First-principles data

formula	space group	case	method	result	measured
GaInS2Se	Cmc21	-	GW (G₀W₀@r²SCAN)	calculated smallest direct gap 2.741 eV	-
PdPtSn2S8	P-1	+2.4% biaxial strain in the (100) plane	HSE06+D3(BJ)	calculated smallest direct gap 1.550 eV; energy relative to the unstrained cell 13.69 meV/atom; mean in-plane stress, positive in tension 4.539 GPa	-
MgI2	I-42d	-	HSE06	calculated smallest direct gap 4.650 eV	-
ordered In0.5Ga0.5Se	R3m	-	HSE06+D3(BJ)	calculated smallest direct gap 1.319 eV; hole mass (harmonic mean over directions) 0.272 m_e; shear modulus (Hill average) 20.70 GPa; Young's modulus (Hill average) 51.79 GPa; elastic constant C11 89.29 GPa; elastic constant C12 26.23 GPa	-
GaCu2ScO4	P-3m1	(0001)-plane biaxial strain: +2.25%	HSE06	calculated smallest direct gap 3.370 eV	-
Al5In2As4P3	R3m	-	mBEEF	calculated smallest direct gap 1.712 eV	-
ordered Mg0.25Zn0.75S	R3m	at the lattice parameters of MgZn3Se4	HSE06	calculated smallest direct gap 2.737 eV	Mg0.25Zn0.75S (alloy, P63mc): band gap 3.95 eV (film, 300 K, optical transmission)
BaSrZnB2O6	Cm	-	r2SCAN	calculated smallest direct gap 4.472 eV	-
NbRbO3	R3m	at the lattice parameters of KNbO3	r2SCAN	calculated smallest direct gap 3.472 eV	-
TaLaBa2O6	C2/m	(001)-plane biaxial strain: -3%	HSE06	calculated smallest direct gap 5.276 eV	-
MgAuLaSb2	P3m1	-	PBEsol	calculated smallest direct gap 0.170 eV	-
Mg3Cd3Se5Te	P3m1	-	HSE06	calculated smallest direct gap 1.803 eV	-
ordered GaP0.2As0.8	I-4m2	-	HSE06	calculated smallest direct gap 1.546 eV	GaP0.2As0.8 (alloy, F-43m): band gap 1.67 eV (polycrystal, 1e+17 carriers per cm³, 300 K, direct, electroreflectance)
monoclinic HfO2	P21/c	[100], [010] shear strain component = +1.5%	HISS+SOC	calculated smallest direct gap 6.598 eV	unstrained HfO2 (monoclinic, P21/c): smallest direct gap 5.61 eV (powder, 300 K, diffuse reflectance)
chalcopyrite InCuS2	-	-	sX-LDA	calculated smallest direct gap 1.281 eV	band gap 1.5 eV (chalcopyrite, 298 K)
Hg3BeS4	I-42m	-	TASK	calculated smallest direct gap 1.402 eV	-
ordered In0.5Al0.5P0.5Sb0.5	Pmm2	-	evGW@r²SCAN	calculated smallest direct gap 1.094 eV	-
NaCaSCl	R3m	-	HSE06	calculated smallest direct gap 4.314 eV	-
BSe	R-3m	(0001)-plane biaxial strain: -1%	Hartree-Fock	calculated smallest direct gap 10.67 eV	-
Mg4Hg2SeTe5	P3m1	under uniaxial strain of +1.6% in the [11-20] direction	GW (G₀W₀@r²SCAN)	calculated smallest direct gap 0.747 eV	-
Ta2ScLaO8	C2	at the lattice parameters of LaLuTa2O8	HSE06	calculated smallest direct gap 5.414 eV	-
Ti2HfGeO8	Imm2	at the lattice parameters of HfSn2GeO8	LDA	calculated smallest direct gap 1.157 eV	-
Cd7Se6Te	R3m	-	HSE06	calculated smallest direct gap 0.816 eV; hole mass (harmonic mean over directions) 0.341 m_e	-
Al2BAs3	Imm2	under biaxial strain of +1% in the (100) plane, other dimensions fixed	HSE06	calculated smallest direct gap 1.774 eV; energy relative to the unstrained cell 2.882 meV/atom; mean in-plane stress, positive in tension 2.338 GPa	-
Ca2Ge	Fm-3m	under biaxial strain of +1.5% in the (001) plane, other dimensions fixed	LC-ωPBE	calculated smallest direct gap 5.053 eV	-
Zn2CaN2	P-3m1	-	HSE06	calculated smallest direct gap 1.850 eV	band gap 1.9 eV (crystalline Zn2CaN2, powder, 300 K, optical absorption)
fergusonite NbLuO4	-	uniaxial ε_[100] = +2.4%, ε_⊥ = 0	DD-r²SCANH	calculated smallest direct gap 6.138 eV	-
rock salt CaO	Fm-3m	under uniaxial strain of +1.6% in the [110] direction	HSE06	calculated smallest direct gap 5.677 eV	unstrained CaO (NaCl type, Fm-3m): smallest direct gap 6.88 eV (single crystal, 2 K, direct gap at X point)
Nowotny–Juza ZnLiAs	-	at a pressure of 1.5 GPa	HSE06	calculated smallest direct gap 1.751 eV	ZnLiAs (F-43m) at ambient pressure: band gap 1.51 eV
cubic ZrBaO3	Pm-3m	under uniaxial strain of -2% in the [001] direction	TASK	calculated smallest direct gap 4.541 eV	unstrained ZrBaO3 (cubic perovskite, Pm-3m): smallest direct gap 4.86 eV (UV-visible transmittance)
ordered Cd0.125Zn0.875S0.625Se0.375	P3m1	at the lattice parameters of MgZn7S5Se3	PBEsol	calculated smallest direct gap 0.838 eV	-
AlSc2N3	I4/mmm	-	QSGW	calculated smallest direct gap 1.972 eV	-